Calculated properties

Experimentally, Fe0.2Ni0.8 (alloy, Fm-3m) has a saturation moment per atom of 1.03 μB (magnetisation). According to DFT-r2SCAN, FeNi4 [Immm] has a magnetic moment of 1.16 μ_B/atom. At the DFT-PBEsol level, silver antimony diselenide [Pnma] shows a volume per atom of 25.8 Å³/atom.